Cs5CuO2Te [P4/mmm]; PET-OMat-S (machine-learned potential) (remark: without LO-TO splitting); ω_max(Γ): 579 cm^-1
tetragonal TiCaN2 [#122]; PBEsol (remark: without LO-TO splitting); ω_max(Γ): 797 cm^-1
monoclinic SiO2 [#5], -0.75% uniaxial strain along [100]; PBEsol (remark: without LO-TO splitting); ω_max(Γ): 1177 cm^-1; vs expt.: unstrained SiO2 (P42/mnm): highest zone-centre phonon = 966.2 cm⁻¹ (Raman)
tetragonal BeO [#87]; PBEsol (remark: without LO-TO splitting); ω_max(Γ): 1039 cm^-1; vs expt.: BeO (bromellite, P63mc): highest zone-centre phonon = 1097 cm⁻¹ (Raman)
rhombohedral Sn7S5Se2 [#166]; PBEsol (remark: without LO-TO splitting); ω_max(Γ): 224 cm^-1
L12 Ni3Ti [#221]; EAM (force field) (remark: without LO-TO splitting); ω_max(Γ): 339 cm^-1
rhombohedral In2Sc2Y3N7 [#166]; PET-MAD-S 1.6 (machine-learned potential) (remark: without LO-TO splitting); ω_max(Γ): 609 cm^-1
tetragonal NbVO5 [#129]; HSE06+D3 (remark: without LO-TO splitting); ω_max(Γ): 1073 cm^-1
Al8P5Sb3 [Pm]; PBEsol (remark: without LO-TO splitting); ω_max(Γ): 438 cm^-1
TaS [P63/mmc]; SevenNet-0 (machine-learned potential) (remark: without LO-TO splitting); ω_max(Γ): 333 cm^-1
trigonal Al3InSc2N6 [#164], +0.8% biaxial strain in the (0001) plane; PBEsol (remark: without LO-TO splitting); ω_max(Γ): 723 cm^-1
trigonal Au2SrBaP2 [#164], on the lattice of BaSrAg2P2; r2SCAN (remark: without LO-TO splitting); ω_max(Γ): 176 cm^-1
tetragonal Hf2Y2GeSi [#99]; PBEsol (remark: without LO-TO splitting); ω_max(Γ): 267 cm^-1
monoclinic Mo5Ta [#10]; EAM (force field) (remark: without LO-TO splitting); ω_max(Γ): 273 cm^-1
trigonal Cd3Se2Te [#156], +3% biaxial strain in the (0001) plane, other dimensions held; SevenNet-0 (machine-learned potential) (remark: without LO-TO splitting); ω_max(Γ): 160 cm^-1
cubic AlAg [#198]; HSE06 (remark: without LO-TO splitting); ω_max(Γ): 273 cm^-1
monoclinic CsBr2 [#12]; PET-MAD-S 1.6 (machine-learned potential) (remark: without LO-TO splitting); ω_max(Γ): 229 cm^-1
tetragonal MgRbSb [#129], at 0.5 GPa; PBEsol (remark: without LO-TO splitting); ω_max(Γ): 262 cm^-1
orthorhombic In3Ta5 [#65]; PBEsol (remark: without LO-TO splitting); ω_max(Γ): 198 cm^-1
tetragonal PdPtAl2 [#123]; PBEsol (remark: without LO-TO splitting); ω_max(Γ): 345 cm^-1
RbAuF6 [R-3m], on the lattice of CsAuF6; LDA (remark: without LO-TO splitting); ω_max(Γ): 622 cm^-1
trigonal Al3Cu3SeS5 [#157]; PET-OMat-S (machine-learned potential) (remark: without LO-TO splitting); ω_max(Γ): 487 cm^-1
CsCl-type AlRu, +1.5% biaxial strain in the (110) plane, other dimensions held; r2SCAN (remark: without LO-TO splitting); ω_max(Γ): 314 cm^-1
Ga2Te5 [I4/m], +0.75% uniaxial strain along [100]; HSE06 (remark: without LO-TO splitting); ω_max(Γ): 237 cm^-1